First-principles data

## Ti2TaC2Si (P63mc)
LAK results
remark: doubtful: it includes the strain energy of another functional's geometry
formation energy: -0.8 eV/atom

## tetragonal PtS, biaxial ε∥ = +0.75%, (001) plane
r²SCAN results
lowest optical phonon at the zone centre (negative if imaginary): 108.4 cm⁻¹

## PtIrNi2Si4 (Pm)
MACE-MPA-0 (machine-learned potential) results
shear modulus (Hill average): 81.39 GPa
Young's modulus (Hill average): 211.7 GPa

## CoNi7Si3Ge (Pm), +2.4% strain along [001], no Poisson relaxation
GGA-PBEsol results
density of states within about 0.4 eV of the Fermi level: 0.457 states/eV per atom
energy relative to the unstrained cell: 6.326 meV/atom
uniaxial stress, positive in tension: 7.555 GPa

## half-Heusler IrMnSb
TPSS results
density of states within about 0.2 eV of the Fermi level: 0.487 states/eV per atom
mean Fermi velocity: 4.249 10⁵ m/s
spin polarisation near the Fermi level: 45.84 %
largest spin moment on one atom: 3.266 μB

## GaTa (Cmmm)
GGA-PBE results
lowest optical phonon at the zone centre (negative if imaginary): 39.73 cm⁻¹

## γ-GaSe (R3m)
PBE0@PBE results
remark: doubtful: the step to a band edge, which was taken from another method's bands, may not hold here
theoretical band gap: 1.9 eV
experiment: band gap 2.0 eV

## alpha-quartz SiO2 (P3121)
non-SCC DFTB (tight binding) results
volume: 12 Å³/atom
experiment: volume 13.03 Å³/atom (diffraction)

## ordered Ba0.5Sr0.5TiO3 (P4/mmm), biaxial ε∥ = -1.5%, (110) plane
rigid-ion Morse (force field) results
energy relative to the unstrained cell: 6.342 meV/atom
mean in-plane stress, positive in tension: -5.556 GPa

## Cs3Na3O2Br2 (Fmmm)
HSE06@PBE results
theoretical band gap: 2.4 eV

## ordered Mg0.25Zn0.75O (I-42m), biaxial ε∥ = -3%, (100) plane
PET-OMat-S+D3(BJ) (machine-learned potential) results
remark: without LO-TO splitting
highest zone-center phonon: 556 cm-1

## Al6PAs3Sb2 (Pmm2)
PBEsol+D3 results
electron effective mass: 0.38 m_e

## ZrMoSe2Te2, 2D sheet
GGA-PBE results
density of states within about 0.2 eV of the Fermi level: 0.684 states/eV per atom

## BeBr2 (Ibam)
MACE-MPA-0+D3(BJ) (machine-learned potential) results
volume: 27 Å³/atom
experiment: volume 26.77 Å³/atom (diffraction)

## quartz-type GeO2
LDA results
static dielectric constant: 7
experiment: GeO2 (P42/mnm): static permittivity 14.5 (single crystal, in the basal plane, infrared reflectance)

## ordered W0.5Mo0.5Te2 (P-3m1), (0001)-plane biaxial strain: +1.6%, cell clamped out of plane
GLLB-SC results
remark: doubtful
hole mass (harmonic mean over directions): 0.524 m_e

## GeSi3O8 (C2/m), +2% uniaxial strain along [001]
LDA results
hole mass (harmonic mean over directions): 1.269 m_e
energy relative to the unstrained cell: 2.744 meV/atom
uniaxial stress, positive in tension: 5.800 GPa

## ordered Sn0.25Ge0.25Si0.5O2 (C2), +1.6% strain along [100], no Poisson relaxation
GGA-PBEsol results
electron effective mass: 0.61 m_e

## ordered Ga2S1.5Te1.5 (C2/m), at the lattice parameters of As4S3Te3
rVV10 results
density of states within about 0.2 eV of the Fermi level: 0.300 states/eV per atom

## WSnSe4 (P-6m2), (0001)-plane biaxial strain: +2.4%, cell clamped out of plane
GGA-PBE results
density of states within about 0.2 eV of the Fermi level: 0.278 states/eV per atom

## WAsBr, 2D sheet, both in-plane lattice constants changed by +1%
rev-vdW-DF2 results
remark: doubtful
density of states within about 0.2 eV of the Fermi level: 0.302 states/eV per atom

## ordered Ba0.5Ca0.5TiO3 (P4/mmm), biaxial ε∥ = +2.4%, (110) plane
LDA results
lattice constant a: 3.898 Å
lattice constant c: 7.926 Å
density: 5.093 g/cm³
mean distance to the nearest neighbour: 2.099 Å
shortest distance from Ba to its first shell of neighbours: 2.702 Å
longest distance from Ba to its first shell of neighbours: 2.860 Å

## Pb3SnHf2O9 (P4/mmm)
GGA-PBEsol results
volume: 14 Å³/atom

## PbHf3Se8 (Cmmm)
GGA-PBEsol results
density: 7.107 g/cm³
mean distance to the nearest neighbour: 2.618 Å
lattice constant a: 8.988 Å
lattice constant b: 9.090 Å
lattice constant c: 7.860 Å
mean distance from the Hf site to its 6 nearest neighbours: 2.629 Å

## TlGaPAs (Pmm2), biaxial ε∥ = -0.75%, (001) plane
GGA-PBE results
volume: 26 Å³/atom

## h-BN-type MgO
HSE results
theoretical smallest direct gap: 4.843 eV
experiment: MgO (Fm-3m): band gap 7.8 eV (direct)

## Cd2SeTe (R3m)
PBEsol+D3(BJ) results
volume: 30 Å³/atom

## CdInAlO4 (R3m), biaxial ε∥ = +1.5%, (0001) plane
GGA-PBEsol results
lowest optical phonon at the zone centre (negative if imaginary): 69.94 cm⁻¹

## Cu
GGA-PBE results
volume: 12 Å³/atom
experiment: volume 11.81 Å³/atom (diffraction)

## SnO2 (P42/nmc)
PBE0@PBE results
theoretical band gap: 3.1 eV
experiment: SnO2 (tetragonal, P42/mnm): band gap 3.6 eV

## TaNbC (P3m1)
r²SCAN results
formation energy: -0.7 eV/atom

## hcp Li, -2% uniaxial deformation along [11-20]
MEAM (force field) results
lowest optical phonon at the zone centre (negative if imaginary): 118.4 cm⁻¹